DFT results

* Lu₂PbF₂ (space group R-3m, #166): HISS calculated energy band gap 0.00 eV
* CuNb₂Sb₃ (space group P-4m2, #115), +0.75% uniaxial strain along [001]: MN12-SX calculated energy band gap 0.00 eV
* KNa2P (space group Immm): HSE06 calculated energy band gap 1.73 eV
* ordered BaSe₀.₈Te₀.₂ (space group I4/m, #87), on the lattice of Sr5Se4Te: r²SCAN+rVV10 calculated energy band gap 1.73 eV
* K₂InI₅ (space group C2, #5): HSE06 calculated energy band gap 2.88 eV
* Sr₂OS (space group R-3m, #166): DD-RSH-CAM calculated energy band gap 4.26 eV
* half-Heusler TiIrSb, +1.2% uniaxial strain along [110]: HSE06 calculated energy band gap 1.68 eV; vs experimental value: unstrained TiIrSb (F-43m): optical gap = 2.4 eV (diffuse reflectance)
* Fe₅Sn (space group Cmmm, #65), on the lattice of Fe5Ge: PBEsol (remark: doubtful: it relaxed to a cell whose proportions differ from the given one's by over 8%) calculated energy band gap 0.00 eV
* GaCuOS (space group R-3m, #166): HSE06 calculated energy band gap 0.00 eV
* SrLaFe2O6 (space group Fm-3m): r²SCAN+SOC calculated energy band gap 0.00 eV
* CsI₂ (space group C2/m, #12): RS-DDH calculated energy band gap 3.06 eV
* CsNbCl₆ (space group R-3, #148), at 6 GPa: r2SCAN calculated energy band gap 2.33 eV
* Mg₂Ga₂S₅ (space group P-3m1, #164): BEEF-vdW calculated energy band gap 1.27 eV
* CsH₂As (space group Amm2, #38): HSE06 calculated energy band gap 2.28 eV
* BeAg₂I₃Br (space group Cm, #8): HSE06 calculated energy band gap 3.59 eV
* Hf₂As₂Se (space group P-3m1, #164): HSEsol (remark: doubtful: the gap is so narrow that the bands may be crossed or inverted) calculated energy band gap 0.13 eV
* rhombohedral BiFeO3 (space group R3c), -1% biaxial strain in the (10-10) plane: HSE06 calculated energy band gap 3.48 eV
* As3AlN4 (space group R3m): optB86b-vdW calculated energy band gap 0.28 eV
* W₃VSi₂C₆ (space group P3m1, #156): HSE06 calculated energy band gap 0.00 eV
* ScSb₂Se₂S₂Br (space group C2/m, #12): HSEsol calculated energy band gap 1.82 eV
* Hf₂NSe (space group P6₃/mmc, #194): r2SCAN calculated energy band gap 0.00 eV
* Cu₄MnSe₄ (space group I-42m, #121), at 4 GPa: LDA calculated energy band gap 0.00 eV
* GaAl₄PSb₄ (space group R3m, #160), +3% biaxial strain in the (0001) plane: HSE06 calculated energy band gap 0.66 eV
* Sb₂Se₂Te (space group R-3m, #166): rVV10 (remark: doubtful: the gap is so narrow that the bands may be crossed or inverted) calculated energy band gap 0.13 eV